Calculated properties

We ran PBEsol on Pb2BiSbSe5 [Cm] (remark: without LO-TO splitting) and found that its top zone-centre optical mode is 170 cm^-1.

We ran MACE-MPA-0 (machine-learned potential) on Pd5InGe [P4/mmm] (remark: without LO-TO splitting) and found that its top zone-centre optical mode is 222 cm^-1.

We ran r2SCAN on AlGaNP [P1] (remark: without LO-TO splitting) and found that its top zone-centre optical mode is 674 cm^-1.

When intermetallic SrPtZn [P6_3/mmc] (on the lattice of BaPtZn) is calculated with PBEsol (remark: without LO-TO splitting), the top zone-centre optical mode is 178 cm^-1.

When K2Ag2ThS4 [C2/m] (-0.8% uniaxial strain along [100]) is calculated with PBEsol (remark: without LO-TO splitting), the top zone-centre optical mode is 285 cm^-1.

We ran SevenNet-l3i5 (machine-learned potential) on InAl4N2P3 [R3m] (+3% biaxial strain in the (10-10) plane, other dimensions held) (remark: without LO-TO splitting) and found that its top zone-centre optical mode is 638 cm^-1.

We ran HSE06+D3 on 2H-WSe2 [P6_3/mmc] (remark: without LO-TO splitting) and found that its top zone-centre optical mode is 323 cm^-1. As measured, it has a highest zone-centre phonon of 310 cm⁻¹ (resonant Raman scattering).

When the titanium manganese rhodium germanide TiMnRhGe [F-43m] is calculated with LDA (remark: without LO-TO splitting), the top zone-centre optical mode is 261 cm^-1.

When Cs2NaIrCl6 [Fm-3m] is calculated with PBEsol (remark: without LO-TO splitting), the top zone-centre optical mode is 336 cm^-1.

We ran r2SCAN on intermetallic Ir3In [Pm-3m] (remark: without LO-TO splitting) and found that its top zone-centre optical mode is 201 cm^-1.

When ZnCd4SSe4 [Imm2] (+1.5% shear strain between [100] and [010]) is calculated with PBEsol (remark: without LO-TO splitting), the top zone-centre optical mode is 267 cm^-1.

When In2Se [P-3m1] is calculated with PBEsol (remark: without LO-TO splitting), the top zone-centre optical mode is 132 cm^-1.

We ran PBEsol on Sc3Sb2S [P-3m1] (remark: without LO-TO splitting) and found that its top zone-centre optical mode is 287 cm^-1.

When GeSc2STe3 [R3m] is calculated with r2SCAN+rVV10 (remark: without LO-TO splitting), the top zone-centre optical mode is 288 cm^-1.

When intermetallic Cu7Co [Fm-3m] (on the lattice of Rh7Co) is calculated with MACE-MPA-0 (machine-learned potential) (remark: without LO-TO splitting), the top zone-centre optical mode is 161 cm^-1.

We ran PET-OMAD-S (machine-learned potential) on intermetallic CaZr2Ir2 [I4/mmm] (+3% biaxial strain in the (001) plane) (remark: without LO-TO splitting) and found that its top zone-centre optical mode is 236 cm^-1.

We ran PBEsol on TiMoGe2Si2 [Amm2] (+2% uniaxial strain along [001]) (remark: without LO-TO splitting) and found that its top zone-centre optical mode is 337 cm^-1.

When the titanium niobium carbide Ti2Nb2C3 [I4/mmm] is calculated with PBEsol (remark: without LO-TO splitting), the top zone-centre optical mode is 762 cm^-1.

When Be5STe4 [R3m] (-1% biaxial strain in the (10-10) plane) is calculated with PBEsol (remark: without LO-TO splitting), the top zone-centre optical mode is 604 cm^-1.

We ran r2SCAN on Mo2Sn3Ge [Fmm2] (remark: without LO-TO splitting) and found that its top zone-centre optical mode is 237 cm^-1.

We ran PBEsol on intermetallic Fe5Ni [P4/mmm] (remark: not the ground state; without LO-TO splitting) and found that its top zone-centre optical mode is 336 cm^-1.

When intermetallic Sr2Ir3Cu [R-3m] is calculated with PET-OMat-S (machine-learned potential) (remark: without LO-TO splitting), the top zone-centre optical mode is 184 cm^-1.

When ZrSn2S5Se [P3m1] (-0.8% biaxial strain in the (0001) plane) is calculated with r2SCAN+D3(BJ) (remark: without LO-TO splitting), the top zone-centre optical mode is 360 cm^-1.

When Li2GeSe3 [Imm2] (+2% biaxial strain in the (001) plane, other dimensions held) is calculated with r2SCAN (remark: without LO-TO splitting), the top zone-centre optical mode is 340 cm^-1.

We ran PET-OMat-S (machine-learned potential) on the rubidium silver selenide RbAgSe [P4/nmm] (remark: without LO-TO splitting) and found that its top zone-centre optical mode is 128 cm^-1.

We ran MACE-MPA-0 (machine-learned potential) on intermetallic TaMn4Ru [F-43m] (-1% biaxial strain in the (111) plane) (remark: without LO-TO splitting) and found that its top zone-centre optical mode is 164 cm^-1.

We ran HISS on the lanthanum copper sulfide LaCuS2 [P3m1] (+2.25% shear strain between [0001] and [1-100]) (remark: without LO-TO splitting) and found that its top zone-centre optical mode is 318 cm^-1.

When Zr4Ta4CuAu3 [I4mm] is calculated with MACE-MPA-0 (machine-learned potential) (remark: without LO-TO splitting), the top zone-centre optical mode is 187 cm^-1.

We ran r2SCAN+rVV10 on SnSTe [C2/m] (+1.6% biaxial strain in the (100) plane) (remark: without LO-TO splitting) and found that its top zone-centre optical mode is 276 cm^-1.

We ran r2SCAN on Ba2LaSbO6 [R-3] (remark: without LO-TO splitting) and found that its top zone-centre optical mode is 721 cm^-1.

When AlB2-type TiB2 [P6/mmm] (-1.5% uniaxial strain along [11-20]) is calculated with HSE06 (remark: without LO-TO splitting), the top zone-centre optical mode is 966 cm^-1.

We ran rev-vdW-DF2 on Al [Cmcm] (remark: without LO-TO splitting) and found that its top zone-centre optical mode is 328 cm^-1.